Calculated properties

Compound  Symmetry  Case  experiment  Method  Remark  Result
Cr₃Ru₃P₂  Pm  +1% biaxial strain in the (010) plane  -  PBEsol  -  atomic volume 12.5 Å³/atom
ordered InP₀.₅Sb₀.₅  P4̄m2  on the lattice of In2AsSb  -  PBE+D3  without LO-TO splitting  maximum zone-center phonon frequency (no LO-TO splitting) 268 cm-1
trigonal Te  P3121  -  -  PBE  -  minimum optical phonon frequency ω_min at the Γ point (imaginary modes negative) 82.02 cm-1
stishovite (silica)  -  +2.4% shear strain between [001] and [100]  -  non-SCC DFTB (tight binding)  -  total energy per atom referenced to zero strain 3.787 meV/atom; shearing stress 6.753 GPa
Ti₃Ta₃Ru₄Cu₂  P3̄m1  +2.4% biaxial strain in the (0001) plane  -  r2SCAN  -  atomic volume 15.3 Å³/atom
Sr₂TiSnO₆  I4/m  -0.5% biaxial strain in the (001) plane  -  PBEsol  -  calculated E_gap 3.09 eV
TiCo₃Al₂  P3̄m1  -  -  EAM (force field)  -  atomic volume 13.6 Å³/atom
Tl₂Ga₂SeTe₃  Fmm2  +0.75% uniaxial strain along [100]  -  HSE06@PBE  doubtful: the k-points may have missed a band edge, or a crossing of bands  calculated E_gap 0.63 eV
Ta₂NbGe₃  P3̄m1  -  -  r2SCAN  -  crystallographic density D_x 10.39 g cm⁻³; average nearest-neighbor distance ⟨d_NN⟩ 2.614 Å; unit cell dimension a 3.700 Å; lattice parameter c 9.069 Å; avg. NN distance at the Ge site (6 neighbors) 2.617 Å
VW₄Si₁₀  I4/mmm  -  -  PET-OMat-S (machine-learned potential)  -  atomic volume 13.5 Å³/atom
LuAu₂In  Fm3̄m  -  volume 19.84 Å³/atom (diffraction)  RPBE  -  atomic volume 21.4 Å³/atom
ordered Ge₀.₃₇₅Si₀.₆₂₅  Cm  +1.5% uniaxial strain along [100]  -  PBEsol  -  atomic volume 21.2 Å³/atom
NiFe  Fmmm  +2% uniaxial strain along [100], other dimensions held  unstrained Fe0.5Ni0.5 (alloy, Fm-3m): ordered moment 2.6 μB (for Fe, neutron diffraction and magnetometry)  PBEsol  -  electronic DOS in a window of about ±0.2 eV centered on the Fermi energy 0.920 states/eV per atom; spin polarization ratio near the Fermi energy -56.66 %; largest single-site spin moment (m_max) 2.612 μ_B; total energy per atom referenced to zero strain 4.743 meV/atom; uniaxial stress σ (positive in tension) 6.667 GPa
ordered Sn₀.₇Si₀.₃  R3m  -  -  PBEsol  -  atomic volume 30.0 Å³/atom
ordered Sn₀.₅Ge₀.₅S  -  free-standing 2D crystal  -  RPBE  doubtful: it relaxed to a cell whose proportions differ from the given one's by over 8%  electron affinity χ 3.64 eV
ordered In₀.₇₅Ga₀.₂₅N  P4̄3m  -  -  PET-OMat-S (machine-learned potential)  -  hardness (Vickers, empirical estimate) 9.933 GPa; aggregate compressional wave velocity V_P 5.745 km s⁻¹; isotropic aggregate V_S 3.170 km s⁻¹; Debye temperature derived from elastic moduli 427.3 K
CaFe₂PAs  I4mm  -  -  PBEsol  -  electronic DOS in a window of about ±0.2 eV centered on the Fermi energy 0.450 states/eV per atom
ordered Sn₀.₁₂₅Si₀.₈₇₅  P3m1  -1% biaxial strain in the (0001) plane  -  rSCAN  -  electronic DOS in a window of about ±0.2 eV centered on the Fermi energy 0.070 states/eV per atom
wurtzite zinc selenide  -  +1% biaxial strain in the (0001) plane  unstrained ZnSe (zincblende, F-43m): highest zone-centre phonon 207 cm⁻¹ (Raman scattering)  PBE  without LO-TO splitting  maximum zone-center phonon frequency (no LO-TO splitting) 202 cm-1
RbAgBi₂O₄  C2  -  -  PBE  -  formation energy per atom -1.03 eV per atom
Pb₂CdF₆  I4/mmm  -  -  SevenNet-0 (machine-learned potential)  -  minimum optical phonon frequency ω_min at the Γ point (imaginary modes negative) -83.18 cm-1
ordered In₀.₅Al₁.₅O₃  R3̄  -  -  r2SCAN+D3(BJ)-ATM  -  conduction-band effective mass 0.40 m0
CuAu2TeS3I  Cm  -  -  WC  -  conduction-band effective mass 0.55 m0
GeSi₂  P3̄m1  -1.2% biaxial strain in the (0001) plane  -  r2SCAN  -  total energy per atom referenced to zero strain 4.180 meV/atom; average in-plane normal stress (+ tensile, − compressive) -2.712 GPa
ScCu3In2O6  C2/m  +0.8% biaxial strain in the (001) plane  -  PBEsol  -  atomic volume 13.5 Å³/atom
ordered Cd₀.₅Zn₀.₅S  P3m1  +4.5% biaxial strain in the (0001) plane  -  PBE  doubtful  average high-frequency dielectric constant 6.196; long-wavelength index of refraction (isotropic average) 2.489
Ga₆Sb₅Bi  P4̄m2  -  -  PET-OMAD-S (machine-learned potential)  -  C44 32.53 GPa
ordered In₀.₅Ga₀.₅P  P3m1  -  -  PET-MAD-S 1.6 (machine-learned potential)  -  formation energy per atom -0.40 eV per atom
Zr₄Co₄Sb₃P  P4̄3m  -  -  PET-OMat-S (machine-learned potential)  -  minimum optical phonon frequency ω_min at the Γ point (imaginary modes negative) 97.44 cm-1
B₂NP  P3m1  -  -  PBEsol  -  atomic volume 8.7 Å³/atom
Ba₂ZnTeO₆  Fm3̄m  +2% biaxial strain in the (001) plane, other dimensions held  -  PET-OMAD-S (machine-learned potential)  without LO-TO splitting  maximum zone-center phonon frequency (no LO-TO splitting) 630 cm-1
ReO3-type tungsten trioxide  -  -0.75% biaxial strain in the (110) plane  unstrained WO3 (P21/c): band gap 2.8 eV (approximate)  GW (G₀W₀@PBE)  -  calculated E_gap 0.91 eV